* ZrNi3P3 in I4/mmm: DFT (r2SCAN) total magnetic moment per atom 0.00 μB/atom
* La₈Ti₇SnRuSb₇O₄₈ in P312: hybrid DFT (HSE06) calculated band gap 2.96 eV
* RbPb₂BiSe₄ in R-3m: DFT (r2SCAN) calculated minimum vertical gap between the valence and conduction bands 0.93 eV
* Hf₆N in R-3: DFT (r2SCAN) shear modulus G 68 GPa, elastic modulus (E) 175 GPa
* rutile titanium dioxide (110) in P4₂/mnm: r2SCAN+rVV10 semilocal ionization energy 7.56 eV, semi-local DFT electron affinity (EA) 5.34 eV [experiment: ionisation energy = 8 eV ((110) face); TiO2 (rutile, P42/mnm): electron affinity = 3.9 eV (approximate)]
* Ba₄Ti₈As₈O₃ in P4/mmm: DFT (r2SCAN) B_0 74 GPa
* BiW₂O₆ in C2/c, neutral vacancy on the O sublattice, oxygen-rich environment: DFT (r2SCAN) defect formation enthalpy ΔH_f 4.16 eV
* Ta₃MoNi₂N in Fd-3m: DFT (r2SCAN) formation enthalpy -0.61 eV atom⁻¹